Calculated properties

Calculations on ZnCN2 (zinc cyanamide) (space group I-4m2) with r2SCAN+D4 yield a static dielectric constant of 7.
Calculations on BaMgF4 (barium magnesium fluoride) (space group Cmc2_1) with r²SCAN yield a static dielectric constant of 11. In the lab, BaMgF4 (Cmc21) shows a static permittivity of 10 (film).
With r2SCAN+rVV10, we obtain for CaCl2 (calcium chloride) (space group Fm-3m) a static dielectric constant of 9. Experimentally, CaCl2 (deformed rutile, Pnnm) has a static permittivity of 10.5.
With r²SCAN, we obtain for NaBeP (space group P4/nmm) a static dielectric constant of 12.
Calculations on BeCo2O4 (space group Fd-3m) with r²SCAN yield a static dielectric constant of 10.
Calculations on Rb2Ag2SiTe4 (space group Ibam) with r2SCAN+rVV10 yield a static dielectric constant of 10.
With r²SCAN, we obtain for M-type lutetium tantalate (space group C2/c) a static dielectric constant of 19. Experiment gives LuTaO4 (M'-type fergusonite, P2/a, P2/c) a static permittivity of 16.2 (ceramic, 300 K, infrared reflectivity fit).
With HSE06+D3, we obtain for BeGeF4 (space group P2_1/m) a static dielectric constant of 18.
Calculations on AlOCl (aluminium oxychloride) (space group Pmmn) with r2SCAN+rVV10 yield a static dielectric constant of 6.
Calculations on CsSrTeCl (space group P4/nmm) with r2SCAN+rVV10 yield a static dielectric constant of 8.
Calculations on O3-LiVO2 with PBE+U yield a static dielectric constant of 16.
With PBE+U, we obtain for Ba2TaMoO6 (space group Fm-3m) a static dielectric constant of 24.